Within HSE06 hybrid DFT, TiPtNi2 [Cmcm] is found to have an average DOS within approximately ±0.2 eV of the Fermi level of 0.180 states/eV per atom.

tetragonal LaRu2Al2 intermetallic [I4/mmm] was studied in rMS-RPBEl, where its E_f equals -0.42 eV/atom.

orthorhombic sodium selenide (NaSe3) [Imm2] was studied in HSE06 hybrid DFT (remark: without LO-TO splitting), where its highest optical phonon frequency at Γ equals 311 cm-1.

rock-salt ScN [Fm-3m] (+3% uniaxial strain along [111]) was studied in DFT (PBEsol), where its average DOS within approximately ±0.2 eV of the Fermi level equals 0.031 states/eV per atom, its strain-induced change in total energy equals 12.35 meV atom⁻¹ and its uniaxial stress (tension positive) equals 12.08 GPa.

Within r2SCAN meta-GGA, rhombohedral ZnAl4Sb4S [R3m] is found to have a volume per atom of 27.7 Å^3/atom.

Ca2Sc2O5 [P4/mmm] was studied in rigid-ion Morse (force field) (remark: doubtful: the cell is unstable against strain in DFT), where its B0 equals 135 GPa.

monoclinic strontium zinc aluminum oxide (SrZnAl2O5) [C2] was studied in DFT (PBEsol), where its polycrystalline shear wave velocity equals 2.617 km/s and its θD^el equals 382.8 K.

RbLuO2 [P63/mmc] was studied in MACE-MPA-0 (machine-learned potential), where its minimum optical phonon frequency ω_min at the Γ point (imaginary modes negative) equals 39.11 cm-1.

orthorhombic Cu2HgGeS2Te2 [Fmm2] was studied in r2SCAN meta-GGA (remark: without LO-TO splitting), where its highest optical phonon frequency at Γ equals 315 cm-1.

Within DFT (PBEsol), trigonal TaV3Ge2C2 [P3m1] (remark: without LO-TO splitting) is found to have a highest optical phonon frequency at Γ of 695 cm-1.

tetragonal barium copper selenide (BaCu2Se2) [I41/amd] was studied in mBEEF, where its computed minimum vertical band gap equals 2.178 eV. As measured, BaCu2Se2 (Pnma) has a band gap of 1.63 eV (diffuse reflectance).

cubic CoSn2 intermetallic [Fm-3m] (+0.5% biaxial strain in the (001) plane) was studied in SCAN+rVV10, where its average DOS within approximately ±0.2 eV of the Fermi level equals 0.552 states/eV per atom, its mean Fermi velocity ⟨vF⟩ equals 5.928 10⁵ m/s, its strain-induced change in total energy equals 1.152 meV atom⁻¹ and its mean in-plane stress σ∥ (positive = tensile) equals 1.013 GPa.

orthorhombic tridymite (SiO2) [C2221] (-0.8% uniaxial strain along [100]) was studied in r2SCAN meta-GGA, where its minimum optical phonon frequency ω_min at the Γ point (imaginary modes negative) equals 54.52 cm-1.

Within r2SCAN meta-GGA, monoclinic AgAlSeTe [Cc] is found to have an electron band mass of 0.15 m₀.

Within GLLB-SC, monoclinic InAl2GaBAs5 [Cm] (+1% biaxial strain in the (001) plane) is found to have a computed band-gap energy of 1.09 eV.

Within LAK, tetragonal cesium cadmium zirconium oxide (Cs2CdZrO4) [I-4] (remark: doubtful: it includes the strain energy of another functional's geometry) is found to have an E_f of -2.37 eV/atom.

Within DFT (PBEsol), cubic LaAu4Zn intermetallic [F-43m] is found to have a volume per atom of 19.9 Å^3/atom.

Cd3SSe2 [I-4m2] was studied in DFT (PBEsol), where its E_f equals -0.59 eV/atom.

Within HSE06 hybrid DFT, rhombohedral magnesium yttrium nitride (Mg2YN) [R-3m] is found to have a θD^el of 334.4 K.

Within PBEsol on HSE06 bands+SOC, trigonal BSe [P-3m1] (remark: doubtful) is found to have a one-third of the trace of the hole mobility tensor at 300 K of 226.5 cm2/V·s, a basal-plane hole mobility at 300 K of 139.1 cm2/V·s and a μh (∥ c, 300 K) of 401.2 cm2/V·s.

monoclinic InGaAl2P2Sb2 [Pm] was studied in HSE06 hybrid DFT, where its ω_max(Γ) of the simulation cell equals 437.0 cm-1 and its ΔE_mix vs. Pmc21 GaAlPSb and Pmc21 InAlPSb equals 10.33 meV atom⁻¹.

Within HSE06 hybrid DFT, Pb3Sn3Se2Te4 [C2/m] (+3% biaxial strain in the (010) plane, other dimensions held) is found to have a computed band-gap energy of 0.65 eV.

CoB [Pnma] (+0.8% biaxial strain in the (001) plane) was studied in MACE-MPA-0 (machine-learned potential), where its strain-induced change in total energy equals 1.453 meV atom⁻¹ and its mean in-plane stress σ∥ (positive = tensile) equals 3.721 GPa.

Within r2SCAN meta-GGA, MgGe2HgTe4 [P2/m] (on the lattice of MgSn2HgTe4) (remark: without LO-TO splitting) is found to have a highest optical phonon frequency at Γ of 174 cm-1.